DFT results

With MACE-MPA-0 (machine-learned potential), we obtain for Sc2La4O9 (P-3m1, trigonal) (remark: without LO-TO splitting) a highest optical phonon frequency at Γ of 614 cm^-1. Calculations on Hf2ZrS3Te3 (P3m1) with rVV10 (remark: without LO-TO splitting) yield a highest optical phonon frequency at Γ of 290 cm^-1. With GGA-PBEsol, we obtain for NiRu3Si2 (P-4m2, tetragonal) (remark: without LO-TO splitting) a highest optical phonon frequency at Γ of 426 cm^-1. Calculations on Sc4S3O3 (C2, monoclinic) with r2SCAN meta-GGA (remark: without LO-TO splitting) yield a highest optical phonon frequency at Γ of 594 cm^-1. Calculations on NbTa (Fd-3m, cubic) with DFT-LDA (remark: without LO-TO splitting) yield a highest optical phonon frequency at Γ of 212 cm^-1. Calculations on KAgF2 (P63/mmc) (+3% biaxial strain in the (11-20) plane, other dimensions held) with r2SCAN+D3(BJ) (remark: without LO-TO splitting) yield a highest optical phonon frequency at Γ of 332 cm^-1. Calculations on Nb4Ta2CN2 (C2, monoclinic) with GGA-PBEsol (remark: without LO-TO splitting) yield a highest optical phonon frequency at Γ of 682 cm^-1. With r2SCAN meta-GGA, we obtain for rock-salt TiN (Fm-3m) (remark: without LO-TO splitting) a highest optical phonon frequency at Γ of 520 cm^-1. Calculations on In2B5N6P (R3m) (on the lattice of Ga2B5N6P) with PET-MAD-S 1.6 (machine-learned potential) (remark: without LO-TO splitting) yield a highest optical phonon frequency at Γ of 1424 cm^-1. Calculations on AlPSiS (P3m1, trigonal) with PET-OMat-S+D3(BJ) (machine-learned potential) (remark: without LO-TO splitting) yield a highest optical phonon frequency at Γ of 530 cm^-1. Calculations on MoP2 (C2/m, monoclinic) with GGA-PBEsol (remark: without LO-TO splitting) yield a highest optical phonon frequency at Γ of 478 cm^-1. With SevenNet-l3i5 (machine-learned potential), we obtain for NbTaC (Fmmm, orthorhombic) (remark: without LO-TO splitting) a highest optical phonon frequency at Γ of 564 cm^-1. Calculations on CoSi (Immm) (+1.12% shear strain between [010] and [001]) with MACE-MPA-0 (machine-learned potential) (remark: without LO-TO splitting) yield a highest optical phonon frequency at Γ of 420 cm^-1. In the lab, unstrained CoSi (B20 cubic, P213) shows a highest zone-centre phonon of 423.4 cm⁻¹ (single crystal, 40 K, inelastic neutron scattering). With r2SCAN meta-GGA, we obtain for SrBaAsI (R3m, rhombohedral) ((11-20) in-plane biaxial strain of +1.6%, no out-of-plane cell relaxation) (remark: without LO-TO splitting) a highest optical phonon frequency at Γ of 145 cm^-1. With GGA-PBEsol, we obtain for SnCuSc2 (F-43m, cubic) (remark: without LO-TO splitting) a highest optical phonon frequency at Γ of 199 cm^-1. Calculations on LuLaP2 (P4/mmm, tetragonal) with PET-MAD-S 1.6 (machine-learned potential) (remark: without LO-TO splitting) yield a highest optical phonon frequency at Γ of 290 cm^-1. With HSE06 hybrid DFT, we obtain for AlB2-type CrB2 (remark: without LO-TO splitting) a highest optical phonon frequency at Γ of 930 cm^-1. Calculations on Au2AgTeSe3I (Cm, monoclinic) with PET-OMAD-S (machine-learned potential) (remark: without LO-TO splitting) yield a highest optical phonon frequency at Γ of 216 cm^-1. With r2SCAN meta-GGA, we obtain for PdNi2Ga (P4/mmm) (-1.6% biaxial strain in the (110) plane) (remark: without LO-TO splitting) a highest optical phonon frequency at Γ of 277 cm^-1. Calculations on IrRbS2 (P-3m1, trigonal) with DFT-LDA (remark: without LO-TO splitting) yield a highest optical phonon frequency at Γ of 356 cm^-1. Calculations on Pt2Mo-type VNi2 (Immm) (+3% uniaxial strain along [001], other dimensions held) with PET-OMAD-S (machine-learned potential) (remark: without LO-TO splitting) yield a highest optical phonon frequency at Γ of 266 cm^-1. Calculations on γ-GeSi2N4 (7.5 GPa) with GGA-PBEsol (remark: without LO-TO splitting) yield a highest optical phonon frequency at Γ of 961 cm^-1. With GGA-PBEsol, we obtain for LaSrS2F (P4/nmm, tetragonal) (remark: without LO-TO splitting) a highest optical phonon frequency at Γ of 371 cm^-1. With GGA-PBEsol, we obtain for NaSbSe2 (R-3m, rhombohedral) ((11-20) in-plane biaxial strain of +0.75%) (remark: without LO-TO splitting) a highest optical phonon frequency at Γ of 189 cm^-1. Calculations on Zn5S4Te (P3m1) (-1% uniaxial strain along [1-100]) with Stillinger-Weber (force field) (remark: without LO-TO splitting) yield a highest optical phonon frequency at Γ of 456 cm^-1. With r2SCAN meta-GGA, we obtain for CrB-type ScSi (Cmcm, orthorhombic) (remark: without LO-TO splitting) a highest optical phonon frequency at Γ of 394 cm^-1. With r2SCAN meta-GGA, we obtain for Sr4NBiO (I4mm, tetragonal) (remark: without LO-TO splitting) a highest optical phonon frequency at Γ of 379 cm^-1. With r2SCAN meta-GGA, we obtain for ZnSe (P3m1) (remark: without LO-TO splitting) a highest optical phonon frequency at Γ of 246 cm^-1. As measured, ZnSe (zincblende, F-43m) has a highest zone-centre phonon of 207 cm⁻¹ (Raman scattering). Calculations on PdZn3N (Pm-3m) with GGA-PBEsol (remark: without LO-TO splitting) yield a highest optical phonon frequency at Γ of 484 cm^-1. With PET-OMAD-S (machine-learned potential), we obtain for ZnInGe3 (Cm) (remark: without LO-TO splitting) a highest optical phonon frequency at Γ of 224 cm^-1. Calculations on Nb2Ta2AsP3 (Pmm2, orthorhombic) with GGA-PBEsol (remark: without LO-TO splitting) yield a highest optical phonon frequency at Γ of 394 cm^-1. Calculations on InN (F-43m, cubic) with PET-OMat-S+D3(BJ) (machine-learned potential) (remark: without LO-TO splitting) yield a highest optical phonon frequency at Γ of 448 cm^-1. Experimentally, InN (F-43m) has a highest zone-centre phonon of 457 cm⁻¹ (film, Raman scattering).